First-principles data

Calculations on CaCO₃ in No. 62 (+1.6% (001) biaxial strain) with PBEsol (remark: doubtful: the differences between the cells may be largely numerical noise or rounding) yield an electron effective mass m* of 1.38 m_0.

With PW91, we obtain for IrMo₂Al in No. 123 a calculated energy band gap of 0.0 eV.

Calculations on a 2D sheet of Sb₂OS₂ (uniaxial strain of +4.8% in the sheet plane, transverse to the shortest primitive vector, no Poisson relaxation) with LDA yield an ionization potential (IP) of 5.6 eV.

With rigid-ion Morse (force field), we obtain for BaSrZr₂O₆ in No. 123 (+2% (001) biaxial strain) a cell volume per atom of 15 Å³/atom.

With MACE-MPA-0+D3(BJ) (machine-learned potential), we obtain for MgS in P63mc (remark: without LO-TO splitting) an ω_max(Γ) of 413 1/cm. In the lab, MgS (Fm-3m) shows a highest zone-centre phonon of 240 cm⁻¹ (infrared spectroscopy).

With HSE06@PBE, we obtain for InGaSTe in Pm (+2.4% biaxial strain in the (001) plane) a calculated energy band gap of 1.3 eV.

Calculations on TaSSe in No. 186 (fixed ReSSe cell) with LDA yield a calculated energy band gap of 0.0 eV. Experiment gives unstrained TaSSe (1T, P-3m1) a band gap of 0 eV (a metal, no gap).

With AM05, we obtain for NiPt in No. 166 a net spin moment of 0.5 Bohr magnetons per atom. As measured, NiPt (disordered, Fm-3m) has a saturation moment per atom of 0.25 μB (disordered, vibrating sample magnetometer).

With LDA, we obtain for CoNi₃Si₈ in No. 65 (-0.5% (001) biaxial strain) a near-Fermi-level density of states (DOS, window half-width ≈ 0.4 eV) of 0.194 states/eV per atom.

Calculations on Ge₃C₅ in No. 8 with rev-vdW-DF2 yield a shortest bond length from C to its first coordination sphere of 1.354 Å and a distance from C to its farthest first-shell neighbor of 1.773 Å.

Calculations on SnSTe in F-43m with HSE06 yield a calculated energy band gap of 0.0 eV.

With PBEsol, we obtain for cubic GaN an electron effective mass m* of 0.16 m_0. Measurements on it find an electron mass of 0.15 m_e (zincblende, band edge).

With r²SCAN+rVV10, we obtain for WMoS₃Se in No. 8 a reciprocal of the direction-averaged inverse hole effective mass of 0.754 m_0.

With PBE, we obtain for Al₃NPAs in No. 156 a lowest q = 0 optical phonon frequency ν_opt (minus sign if imaginary) of 79.35 1/cm.

Calculations on In₄PAs₃ in No. 38 with PBE yield a lowest q = 0 optical phonon frequency ν_opt (minus sign if imaginary) of 44.29 1/cm.

Calculations on NiCu in No. 166 (fixed IrCu cell) with PBEsol (remark: doubtful) yield a near-Fermi-level density of states (DOS, window half-width ≈ 0.2 eV) of 1.086 states/eV per atom and a degree of spin polarisation around E_F of -48.08 %.

Calculations on NaIn₅S₈ in No. 216 with PBE (remark: without LO-TO splitting) yield an ω_max(Γ) of 343 1/cm.

With SCAN, we obtain for cubic K₃Sb a cell volume per atom of 38 Å³/atom. When it is measured, the volume is 38.29 Å³/atom (diffraction).

Calculations on Hf2TiN3 in P-3m1 with LAK (remark: doubtful: it includes the strain energy of another functional's geometry) yield a formation energy from the elements of -1.8 eV per atom.

With r²SCAN, we obtain for cubic CaZrO₃ in No. 221 (at p = 3 GPa) a cell volume per atom of 14 Å³/atom. Experiment gives CaZrO3 (Pm-3m) at ambient pressure a volume of 12.99 Å³/atom (diffraction).

Calculations on BaSrTi₂O₆ in No. 160 (-2% (0001) biaxial strain) with PBEsol+U (remark: doubtful) yield a reciprocal of the direction-averaged inverse hole effective mass of 1.135 m_0.

With LAK, we obtain for D019 Fe₃Sn (opposite spins on successive (0001) layers) a near-Fermi-level density of states (DOS, window half-width ≈ 0.2 eV) of 0.717 states/eV per atom and a largest single-site spin moment (m_max) of 2.821 Bohr magnetons. Experiment gives Fe3Sn (D0_19, P63/mmc) an ordered moment of 2.27 μB (for Fe, 77 K).

With PBEsol, we obtain for alpha-LiH₂N in No. 82 an electron effective mass m* of 0.55 m_0.

With MS2, we obtain for Lu₂YSc₃O₉ in No. 156 a calculated smallest direct gap of 4.222 eV.

With rVV10, we obtain for GeNb₃C₃Sn in No. 156 a formation energy from the elements of 0.2 eV per atom.

Calculations on Al₂Ga₄P₃As₃ in No. 1 (uniaxial strain ε = -2% along [010]) with r²SCAN yield a distance from As to its farthest first-shell neighbor of 2.451 Å and a mean lateral strain ε_lat of 0.468 %.

Calculations on NiZnTi₂O₆ in No. 146 (uniaxial strain ε = -2% along [11̄00]) with PBEsol yield a net spin moment of 0.2 Bohr magnetons per atom.

Calculations on hexagonal close-packed Ti with vdW-DF-C09 yield a near-Fermi-level density of states (DOS, window half-width ≈ 0.2 eV) of 1.042 states/eV per atom and an average band velocity magnitude at E_F of 2.810 10⁵ m/s.

Calculations on hexagonal CdSe with Stillinger-Weber (force field) yield a G_H of 31.29 GPa, a Young's modulus (Voigt–Reuss–Hill average) of 78.57 GPa, an elastic stiffness constant C11 of 97.11 GPa, an elastic stiffness constant C12 of 33.85 GPa, an elastic stiffness constant C13 of 29.66 GPa and an elastic stiffness constant C33 of 101.3 GPa. In the lab, CdSe (P63mc) shows a shear modulus of 15 GPa (polycrystal, 298 K), a Young's modulus of 50 GPa, a C11 of 74.1 GPa (hexagonal, single crystal, 298 K), a C12 of 45.2 GPa (hexagonal, single crystal, constant electric field), a C13 of 39.26 GPa (wurtzite, single crystal, 298 K, adiabatic) and a C33 of 83.6 GPa (hexagonal, single crystal, constant electric field).

With PET-OMAD-S (machine-learned potential), we obtain for Mg₃SeTe₂ in No. 156 a B_0 of 37 GPa.

With LDA, we obtain for Ge4SnC3 in P3m1 a formation energy from the elements of 0.7 eV per atom.

Calculations on Sc₂InGaN₄ in No. 156 (P3m1 ordered phase, 20% dissimilar pairs) with PET-OMat-S (machine-learned potential) yield a relative energy vs. the P3m1 ordering with 40% heteroatomic pairs of -3.689 meV atom⁻¹.